DFT results

crystal  symmetry  system  functional  remark  result  expt.
orthorhombic ordered Rb0.5Na2.5As  Immm, No. 71  -  DFT-PBEsol  -  atomic volume 31.3 A^3/atom  -
GeO2  C2/m  -  TM  doubtful: it includes the strain energy of another functional's geometry  E_form -1.77 eV per atom  GeO2 (phase not stated): formation enthalpy -536.8 kJ/mol (298 K)
tetragonal Pb3Zn2S5  I-4m2, No. 119  -  DFT-PBEsol  -  calculated E_g 0.33 eV  -
orthorhombic Sc3InAl2N6  Amm2, No. 38  -1.2% axial strain in the [010] direction  DFT-PBEsol  -  atomic volume 10.5 A^3/atom  -
tetragonal CaZnBiSb  I4/mmm, No. 139  -  DFT-PBEsol  -  N(E) within ~0.2 eV of E_F 0.212 states/eV per atom; arithmetic mean of the Voigt and Reuss shear moduli 20.15 GPa; isotropic Young's modulus in the Voigt–Reuss–Hill (VRH) scheme 52.31 GPa; C11 81.92 GPa; C12 49.06 GPa; C13 28.12 GPa  -
trigonal PbHgSe2  P-3m1, No. 164  -  DFT-PBEsol  -  atomic volume 25.9 A^3/atom  -
In3ScO6  R-3  -  DFT-r2SCAN  -  hole eff. mass (directional harmonic avg.) 2.130 m_0  -
tetragonal ScCrIr6  P4/mmm, No. 123  -  DFT-HSE06  doubtful: it includes the strain energy of another functional's geometry  E_form -0.33 eV per atom  -
cubic Nb3Au  Pm-3n, No. 223  +1.5% (111) biaxial strain  DFT-r2SCAN  -  atomic volume 17.9 A^3/atom  unstrained Nb3Au (Pm-3n): volume 17.73 Å³/atom (diffraction)
monoclinic NaSr2Fe2N3  C2/c, No. 15  -4.5% axial strain in the [100] direction  DFT-r2SCAN  -  maximum atom-resolved spin moment 2.698 μ_B; energy difference ΔE with respect to the unstrained lattice 5.681 meV per atom; uniaxial stress (+ tensile, − compressive) -2.319 GPa  -
monoclinic TaAs2  C2/m, No. 12  +3% axial strain in the [010] direction  DFT-HSE06  -  calculated E_g 0.00 eV  -
Al2SeS  P2/m  -  QSGW  -  calculated minimum vertical band gap 3.243 eV  -
rhombohedral ordered In0.5Ga0.5As  R-3m, No. 166  (11-20) in-plane biaxial strain of +1.5%, no out-of-plane cell relaxation  CHGNet 0.3.0 (machine-learned potential)  -  energy difference ΔE with respect to the unstrained lattice -6.142 meV per atom; average in-plane normal stress (+ tensile, − compressive) 0.706 GPa  -
cubic MnCo7  Fm-3m, No. 225  -1% (001) biaxial strain  DFT-PBEsol  -  average in-plane normal stress (+ tensile, − compressive) -3.110 GPa  -
Hf3NbAl12  Im-3m  on the lattice of Ti3NbAl12  OFR2  -  589 nm reflectivity 49.86 %; index of refraction at 589 nm 2.473; Im(ñ) at 589 nm 2.769; index of refraction at 193 nm 1.223; Im(ñ) at 193 nm 2.902  -
hexagonal Hf4AlC3  P6_3/mmc, No. 194  -  DFT-HSE06  -  N(E) within ~0.4 eV of E_F 0.171 states/eV per atom  -